First-principles data

| Crystal | Symmetry | Case | observed | Functional | Remark | Result |
|---|---|---|---|---|---|---|
| GaAlB2N4 | Amm2 | - | - | WC | - | hole effective mass (harmonic mean over directions) 0.627 m₀ |
| CoIr3Sb4Te4 | R3 | (0001) biaxial strain, ε = -2.4% | - | PBEsol | - | calculated direct gap Eg,dir 0.705 eV |
| ScAlN2 | C2/m | - | - | r2SCAN | - | θD from the mean sound velocity 725.3 K |
| Ba2LaRuO6 | P-1 | +1% biaxial strain in the (100) plane, other dimensions held | - | TPSSh | not the ground state | net spin moment 0.30 μB per atom |
| Pd2AuAl | P4/mmm | - | - | HSE03 | - | average volume per atom 15.2 Å^3/atom |
| SnGe3 | R3m | (0001) biaxial strain, ε = +1% | - | optB88-vdW | - | density of states within about 0.2 eV of the Fermi energy 0.094 states/eV per atom; strain energy per atom 2.053 meV atom⁻¹; mean biaxial stress (tension positive) 1.083 GPa |
| RbNaLi2Se2 | P4mm | - | - | PBEsol | - | average volume per atom 24.2 Å^3/atom |
| diphosphorus triselenide | P-3m1 | - | - | rev-vdW-DF2 | without LO-TO splitting | maximum zone-center phonon frequency (no LO-TO splitting) 355 cm⁻¹ |
| CaCu2Al | P63/mmc | - | - | HSE06 | - | E_f -0.25 eV per atom |
| SnSi3 | Pmma | -3% uniaxial deformation along [001] | - | GFN1-xTB (tight binding) | - | strain energy per atom 4.035 meV atom⁻¹; uniaxial normal stress (compression negative) -1.810 GPa |
| Mg3BN3 | P63/m | at 12 GPa | - | rev-vdW-DF2 | - | calculated direct gap Eg,dir 2.952 eV |
| Ga2Al2As3Sb | C2 | (001) biaxial strain, ε = -1% | - | r2SCAN | - | average volume per atom 24.0 Å^3/atom |
| Nb3W2Al | P4/mmm | - | - | r2SCAN+SOC | - | average volume per atom 16.9 Å^3/atom |
| Ga4As2BiP | I-4 | (110) biaxial strain, ε = -0.8% | - | r2SCAN | - | cell length a 5.766 Å; unit-cell edge length c 11.45 Å; D_calc 5.833 g/cm^3; mean nearest-neighbour distance 2.444 Å; minimum distance from Ga to its nearest neighbors 2.392 Å; longest center-to-vertex distance in the Ga coordination polyhedron 2.659 Å |
| Co2WSi2 | Fmmm | - | - | HSE06 | - | calculated band gap Eg 0.00 eV |
| Y4AsN3 | Pm-3m | - | - | PET-OMat-S (machine-learned potential) | - | average volume per atom 17.5 Å^3/atom |
| kotulskite (palladium monotelluride) | P6_3/mmc | (0001) plane strained biaxially by +1%, remaining dimensions unchanged | - | r2SCAN | - | lowest zone-center optical phonon frequency (negative if imaginary) 64.64 cm⁻¹ |
| LaRhH6 | R-3m | - | - | SevenNet-0 (machine-learned potential) | - | lowest zone-center optical phonon frequency (negative if imaginary) 11.04 cm⁻¹ |
| Mg2Nb2O7 | C2/m | - | - | r2SCAN | - | E_f -2.93 eV per atom |
| TaMnIrAl | F-43m | - | - | optPBE-vdW | - | bulk modulus 232 GPa |
| ZrAl3-type Pd3In | I4/mmm | - | - | MACE-MPA-0 (machine-learned potential) | without LO-TO splitting | maximum zone-center phonon frequency (no LO-TO splitting) 179 cm⁻¹ |
| NaCd2GaSe2S2 | Fmm2 | - | - | HSE06 | doubtful: it includes the strain energy of another functional's geometry | enthalpy of mixing ΔH_mix from the I-42m end members NaCd2GaS4 and NaCd2GaSe4 4.776 meV atom⁻¹ |
| strontium monoaluminate | Pnma | - | SrAl2O4 (P21): optical gap = 6.5 eV (onset of fundamental absorption in VUV spectra) | HSE06 | - | calculated band gap Eg 6.27 eV |
| Mg2SnGeP4 | I-4 | - | - | PBEsol | - | average volume per atom 23.4 Å^3/atom |